Computed values

| formula | space group | case | theory | remark | result | experiment |
|---|---|---|---|---|---|---|
| Co12WNbTa2 | I4/mmm, tetragonal | - | MACE-MPA-0 (machine-learned potential) | - | Hill shear modulus 124.5 GPa; Hill Young's modulus E_H 318.1 GPa; highest Γ-point phonon frequency of the simulation cell 266.9 1/cm; formation energy referenced to the P4/mmm phases of TaNbCo6 and TaWCo6 -3.233 meV atom⁻¹; VRH Poisson's ratio 0.278; polycrystalline longitudinal sound velocity 5.914 km/s | - |
| MoReSe4 | Cm | sheet, 1 layer | PBE+D3(BJ) | - | cleaving energy 0.58 J m-2 | - |
| InGaBAl3N6 | Cm, monoclinic | - | DFT (PBE) | doubtful: the cells may differ in a second way, such as a distortion that only some of them made, so their differences needn't come from the stated change | electron band mass 0.27 m_0 | - |
| TaSiCSn | Pmm2, orthorhombic | substitutional Al impurity at the Ta site, doped with 25% aluminum | DFT (PBEsol) | - | a 2.987 Å; b 3.156 Å; cell length c 7.163 Å; mean dopant–neighbour distance over the 8 closest atoms 2.967 Å; lattice volume change on a per-atom basis 2.193 % | - |
| CdKSb | P4/nmm, tetragonal | (100)-oriented surface, t_film = 9.6 Å | RPBE | - | valence band maximum below the vacuum level 2.90 eV | - |
| GeSi2 | Cm, monoclinic | neutral missing Si atom (site 8 of 8), 36-atom supercell | r2SCAN meta-GGA | doubtful | total magnetization of the cell 0.500 Bohr magnetons; maximum site-projected spin moment 0.077 Bohr magnetons | - |
| Cd4S3Se | R3m, rhombohedral | substitutional N impurity at the S site (site 3 of 3), site fraction 1/12 | r2SCAN meta-GGA | doubtful | total magnetization of the cell 0.490 Bohr magnetons; maximum site-projected spin moment 0.119 Bohr magnetons | - |
| FeNi | P4/mmm, tetragonal | (110)-oriented surface, t_film = 6.9 Å | DFT (PBE) | - | work function φ 4.22 eV | - |
| rutile vanadium dioxide | - | - | DFT (PBEsol) | - | mean atomic volume 9.7 Å³/atom | volume = 9.77 Å³/atom (diffraction) |
| In5P2AsSb2 | Cm, monoclinic | - | PET-OMat-S (machine-learned potential) | without LO-TO splitting | top zone-centre optical mode 294 1/cm | - |
| Heusler AlAu2Mn | - | - | DFT (PBE) | - | mean atomic volume 16.4 Å³/atom | - |
| tin diselenide (SnSe2) | I-42d, tetragonal | (110)-oriented surface, t_film = 22.3 Å | DFT (PBE) | - | mean distance to the closest neighbouring atom 2.545 Å; height difference between the highest and lowest nuclei in the film 22.20 Å; closest atom–atom distance 2.358 Å | - |
| Al7Pt3MoW | P312, trigonal | substitutional Ga impurity at the Pt site (site 2 of 3), doped with 16.7% gallium | rev-vdW-DF2 | - | density of states within about 0.4 eV of the Fermi energy 0.480 states/eV per atom | - |
| InAuPdPt | Pmm2, orthorhombic | (110)-oriented surface, t_film = 7.1 Å | PET-MAD-S 1.6 (machine-learned potential) | - | surface energy σ 1.08 J m-2 | - |
| MnCaF4 | I4/mcm, tetragonal | substitutional In impurity at the Ca site, site fraction 1/4 | DFT (PBE) | - | substitutional energy 5.96 eV | - |
| tantalum (Ta) | Im-3m, cubic | (111)-oriented surface, t_film = 7.6 Å | DFT-LDA | doubtful: it includes the strain energy of another functional's geometry | surface energy σ 3.08 J m-2 | Ta (bcc, Im-3m): mean surface energy = 2.8 J/m² |
| rock-salt PbSe | Fm-3m | - | MACE-MPA-0 (machine-learned potential) | - | mean atomic volume 30.2 Å³/atom | volume = 28.45 Å³/atom (120 K, diffraction) |
| tetragonal strontium molybdate | - | (001)-oriented surface, t_film = 12.2 Å | DFT (PBE) | - | valence band maximum below the vacuum level 7.18 eV | - |
| t-hafnia | - | substitutional Sn impurity at the Hf site, site fraction 1/8 | MACE-MPA-0 (machine-learned potential) | - | substitutional energy 6.25 eV | - |
| In5P4As | R3m | - | SevenNet-0 (machine-learned potential) | - | Hill shear modulus 27.90 GPa; Hill Young's modulus E_H 71.76 GPa; single-crystal elastic constant C11 97.87 GPa; single-crystal elastic constant C12 38.13 GPa; single-crystal elastic constant C13 34.70 GPa; single-crystal elastic constant C33 92.98 GPa | - |
| WHfO5 | Pm, monoclinic | neutral native W interstitial, 28-atom supercell | DFT (PBEsol) | - | maximum host-atom displacement Δr_max 0.730 Å | - |
| GaIn2P3 | I-4m2, tetragonal | (100)-oriented surface, t_film = 6.1 Å | DFT (PBE) | - | mean distance to the closest neighbouring atom 2.479 Å; height difference between the highest and lowest nuclei in the film 4.663 Å; closest atom–atom distance 2.387 Å | - |
| AlGaSb2 | R3m, rhombohedral | (11-20)-oriented surface, t_film = 4.3 Å | DFT-LDA | - | electron affinity 4.01 eV | - |
| Zn4SSeTe2 | Cm, monoclinic | - | DFT (PBEsol) | - | a 7.092 Å; b 4.105 Å; cell length c 13.57 Å; theoretical density 5.359 g/cm³; mean distance to the closest neighbouring atom 2.458 Å; average distance from Zn to its 4 nearest neighbors 2.512 Å | - |
| Ta4LiNa3O12 | R32, rhombohedral | - | r2SCAN meta-GGA | doubtful | hole eff. mass (directional harmonic avg.) 4.129 m_0 | - |
| WTa2Si6 | C222, orthorhombic | (001)-oriented surface, t_film = 6.6 Å | DFT (PBE) | - | surface energy σ 2.23 J m-2 | - |
| ScTi3N4 | Cmmm | C substituting for N (next to 1 Sc and 5 Ti), 6.25% C | DFT (PBEsol) | - | a 6.050 Å; b 8.538 Å; cell length c 3.017 Å; mean dopant–neighbour distance over the 6 closest atoms 2.123 Å; lattice volume change on a per-atom basis 0.437 % | - |
| BeZn2S3 | P3m1 | - | PET-MAD-S 1.6 (machine-learned potential) | without LO-TO splitting | top zone-centre optical mode 607 1/cm | - |
| SnSb2Te4 | R-3m, rhombohedral | free-standing 2D crystal, thickness of 2 layers | DFT-LDA | - | cleaving energy 0.32 J m-2 | - |
| Al3ScO6 | R3, rhombohedral | substitutional N impurity at the O site (site 1 of 2), site fraction 1/24 | HSE06 hybrid DFT | - | computed largest E_g near the Fermi energy 3.601 eV; computed occupied-unoccupied gap 3.033 eV; total magnetization of the cell 1 Bohr magnetons; maximum site-projected spin moment 0.603 Bohr magnetons | - |
| FeTeS | Pmn21, orthorhombic | (100)-oriented surface, t_film = 5.4 Å | LDA+U | doubtful: it includes the strain energy of another functional's geometry | surface energy σ 1.40 J m-2 | - |
| epsilon-cobalt monosilicide | - | substitutional Mn impurity at the Co site, site fraction 1/16 | PW91 | doubtful: the moment doesn't fit the electron count, so bands are partly filled on this k-mesh | total magnetization of the cell 1.834 Bohr magnetons; maximum site-projected spin moment 0.665 Bohr magnetons | - |